{"formula": "Y2Cu2O5", "sg": "#33", "xc": "r2SCAN+U", "bulk modulus [GPa]": 130}
{"formula": "CaLa2O", "sg": "#166", "case": "spin polarization neglected", "xc": "r²SCAN", "calculated band gap [eV]": 0.00}
{"formula": "half-Heusler TiPdSn", "sg": "#216", "xc": "HSE06", "net moment [μB/atom]": 0.00}
{"formula": "AgCd2InS4(110) surface", "sg": "#31", "xc": "r2SCAN+rVV10", "surface energy [J/m2]": 0.46}
{"formula": "K2NaAlO3(201) surface", "sg": "#67", "xc": "r²SCAN", "surface energy [J/m2]": 0.79}
{"formula": "ReRh2Pt2", "sg": "#139", "xc": "r²SCAN", "net moment [μB/atom]": 0.00}
{"formula": "MgMnCo4", "sg": "#216", "xc": "r²SCAN", "net moment [μB/atom]": 1.79}
{"formula": "PbGa2O4", "sg": "Ama2", "case": "(010) surface", "xc": "r²SCAN", "surface energy [J/m2]": 0.92}
{"formula": "Ba3Sb2O6", "sg": "#2", "experiment": "volume 20.26 Å³/atom (diffraction)", "xc": "r²SCAN", "volume [Å³/atom]": 20.4}
{"formula": "Ca2Mn2C3", "sg": "#12", "xc": "r²SCAN", "bulk modulus [GPa]": 101}
{"formula": "NbCoAs", "sg": "#62", "xc": "r²SCAN", "largest atomic moment [μB]": 0.84, "magnetisation [T]": 0.23, "size of the spin polarisation at Fermi level [%]": 6, "lead of parallel spins over the best other order [meV per magnetic atom]": 23}
{"formula": "AlSiCN(01-13) surface", "sg": "#156", "xc": "r²SCAN", "remark": "may be polar", "surface energy [J/m2]": 3.05}
{"formula": "Ti5SnSb2(101) surface", "sg": "#140", "xc": "r²SCAN", "surface energy [J/m2]": 1.18}
{"formula": "Ni(N2H5)2(SO4)2", "sg": "#2", "xc": "r2SCAN+rVV10", "energy of formation [eV/atom]": -0.88}
{"formula": "Na2Pb3S4", "sg": "#15", "xc": "r2SCAN+rVV10", "volume [Å³/atom]": 31.5}
{"formula": "K2CoPt2S4", "sg": "Fmmm", "xc": "HSE06", "remark": "the magnetic order is undecided", "net moment [μB/atom]": 0.00}
{"formula": "HfTaFe4", "sg": "#164", "xc": "r²SCAN", "energy of formation [eV/atom]": -0.16}
{"formula": "TbThC", "sg": "#160", "xc": "optB86b-vdW", "volume [Å³/atom]": 23.4}
{"formula": "YSb3S6", "sg": "#11", "xc": "HSE06", "calculated band gap [eV]": 1.56}
{"formula": "Fe2Si(0001) surface", "sg": "#164", "xc": "r²SCAN", "work function [eV]": 4.11}
{"formula": "CrMoO4", "sg": "#65", "xc": "r²SCAN", "calculated band gap [eV]": 0.76}
{"formula": "CdGeO3 ilmenite", "sg": "R-3", "case": "(11-23) surface", "xc": "r²SCAN", "surface energy [J/m2]": 0.94}
{"formula": "ikunolite (Bi4S3)", "experiment": "volume 27.83 Å³/atom (diffraction)", "xc": "r2SCAN+rVV10", "volume [Å³/atom]": 28.5}
{"formula": "InSiS3", "sg": "#162", "xc": "r2SCAN+rVV10", "shear modulus [GPa]": 20, "Young's modulus [GPa]": 51}
{"formula": "SiBr2Cl2", "sg": "#14", "xc": "DD-RSH-CAM with spin-orbit coupling", "calculated band gap [eV]": 7.74}
{"formula": "RaMo2TeO9", "sg": "#4", "xc": "r²SCAN", "energy of formation [eV/atom]": -2.15}
{"formula": "UMg3Ni8", "sg": "R3m", "xc": "r²SCAN", "remark": "the magnetic order is undecided", "net moment [μB/atom]": 0.04}
{"formula": "Cd4TeSe3", "sg": "#215", "xc": "HSE06+D3", "calculated least direct gap [eV]": 1.46, "calculated band gap with spin-orbit coupling [eV]": 1.27, "density [g/cm³]": 5.81, "energy above competing phases [meV/atom]": 12}
{"formula": "Cs2HfO3", "sg": "Cmcm", "xc": "r²SCAN", "shear modulus [GPa]": 21, "Young's modulus [GPa]": 55}
{"formula": "Ba2CrO4", "sg": "#14", "xc": "r²SCAN", "energy of formation [eV/atom]": -2.79}
{"formula": "Cd4MnS5", "sg": "R3m", "xc": "r²SCAN", "volume [Å³/atom]": 24.6}
{"formula": "MgAs2O6", "sg": "P-31m", "xc": "r²SCAN", "density [g/cm³]": 5.00, "energy above competing phases [meV/atom]": -49, "cohesive energy [eV/atom]": 4.49}